When tetragonal ZrVGe₂ [P4/mmm] is calculated with DFT (LDA), the formation energy is -0.27 eV per atom.
When cristobalite-type BAsO4 [I-4] (at 2.5 GPa) is calculated with mBJ, the mean electron effective mass is 0.93 electron masses.
When stishovite (silica) [P4₂/mnm] is calculated with DFT-PBEsol, the lowest optical phonon at the zone centre (negative if imaginary) is 216.7 cm⁻¹, the mean lattice thermal conductivity at 300 K is 82.84 W/(m K), the lattice thermal conductivity across the c axis at 300 K is 64.79 W/(m K), the lattice thermal conductivity along the c axis at 300 K is 119.0 W/(m K) and the mean lattice thermal conductivity at 300 K with a single isotope of each element is 84.70 W/(m K). In experiments on it, the thermal conductivity is 80 W/(m K) (single crystal, 295 K, time-domain thermoreflectance).
When bromellite (beryllium oxide) is calculated with DFT-PBE, the bulk modulus is 211 GPa. In experiments on it, the bulk modulus is 224 GPa (polycrystal, 293 K).
We ran DFT-PBEsol on CsCl-type MgLa (+2% [001] uniaxial strain) (remark: doubtful) and found that its electron-phonon coupling constant λ is 0.517.
When tetragonal AlB₂N₃ [I-4m2] is calculated with DFT-PBEsol, the calculated smallest direct gap is 3.458 eV.
We ran DFT-r2SCAN on fluorite-type vanadium dihydride (-0.5% (001) biaxial strain) and found that its resistivity from phonons at 300 K (in the basal plane) is 14.36 μΩ cm, its resistivity from phonons at 300 K (along c) is 13.54 μΩ cm, its electron-phonon coupling constant λ is 0.353 and its electrons' mean free path at 300 K is 5.140 nm.
When trigonal TaHfC₂ [P-3m1] is calculated with DFT (LDA), the density of states within about 0.2 eV of the Fermi level is 0.290 states/eV per atom, the mean Fermi velocity is 6.060 10⁵ m/s, the shear modulus (Hill average) is 173.4 GPa, the Young's modulus (Hill average) is 431.6 GPa, the elastic constant C11 is 520.4 GPa and the elastic constant C12 is 141.6 GPa. Experimentally, TaHfC2 (alloy, Fm-3m) has a Young's modulus of 523.8 GPa.
When tetragonal ZrTaCN [P4/mmm] is calculated with SCAN, the density of states within about 0.2 eV of the Fermi level is 0.315 states/eV per atom and the mean Fermi velocity is 9.123 10⁵ m/s.
We ran DFT-PBEsol on tetragonal InAl₂N₃ [I-4m2] and found that its bulk modulus is 178 GPa.
When D022 titanium trialuminide [I4/mmm] is calculated with RPBE, the density of states within about 0.4 eV of the Fermi level is 0.453 states/eV per atom.
We ran PET-OMAD-S (machine-learned potential) on rock-salt LiBr [Fm-3m] and found that its shear modulus (Hill average) is 19.05 GPa, its Young's modulus (Hill average) is 47.11 GPa, its elastic constant C11 is 53.90 GPa, its elastic constant C12 is 17.79 GPa, its elastic constant C44 is 19.74 GPa and its Poisson's ratio (Hill average) is 0.237. In experiments on it, the shear modulus is 15.02 GPa (NaCl structure, polycrystal, 298 K, Voigt-Reuss-Hill average of single-crystal constants, from single-crystal elastic constants), the Young's modulus is 37.67 GPa (NaCl structure, polycrystal, 298 K, Voigt-Reuss-Hill average of single-crystal constants, from single-crystal elastic constants), the C11 is 39.4 GPa (single crystal, 298 K), the C12 is 18.8 GPa (single crystal, 298 K), the C44 is 19.1 GPa (rock salt, single crystal) and the Poisson's ratio is 0.256 (298 K, isotropic value quoted from compiled elastic data).
When Ti₂InN MAX phase is calculated with MACE-MPA-0 (machine-learned potential), the volume is 14.6 Å³ per atom.
We ran DFT-PBE on cubic Sn₂Ge [Fm-3m] and found that its density of states within about 0.2 eV of the Fermi level is 0.402 states/eV per atom and its mean Fermi velocity is 9.003 10⁵ m/s.
We ran DFT (LDA) on C40 vanadium disilicide [P6₄22] and found that its density of states within about 0.2 eV of the Fermi level is 0.574 states/eV per atom.
When B3 aluminum phosphide (+2.4% (001) biaxial strain) is calculated with PET-MAD-S 1.6 (machine-learned potential), the energy relative to the unstrained cell is 8.780 meV/atom and the mean in-plane stress, positive in tension is 2.778 GPa.
When rhombohedral boron subphosphide [R-3m] is calculated with PET-OMat-S+D3(BJ) (machine-learned potential), the volume is 8.6 Å³ per atom.
We ran GFN1-xTB (tight binding) on anatase TiO2 [I41/amd] (-1% biaxial strain in the (001) plane) and found that its energy relative to the unstrained cell is 1.406 meV/atom and its mean in-plane stress, positive in tension is -2.191 GPa.
We ran GFN1-xTB (tight binding) on tetragonal GaAl₂P₂As [I-4m2] (remark: without LO-TO splitting) and found that its highest zone-center phonon frequency is 400 cm⁻¹.
We ran DFT-PBE on tetragonal Hf₂TiZrN₄ [I-4m2] and found that its density of states within about 0.2 eV of the Fermi level is 0.352 states/eV per atom.
We ran DFT-r2SCAN on trigonal HfZrCN [P3m1] and found that its formation energy is -1.37 eV per atom.
When hexagonal close-packed rhenium (under 7.5 GPa) is calculated with optB88-vdW (remark: doubtful), the mean Fermi velocity is 5.191 10⁵ m/s.
When alpha-lithium oxide (+1.2% (111) biaxial strain) is calculated with DFT-PBEsol, the calculated smallest direct gap is 5.164 eV.
When CsCl-type YAu is calculated with AM05, the volume is 22.1 Å³ per atom. In the lab, it shows a volume of 22.54 Å³/atom (diffraction).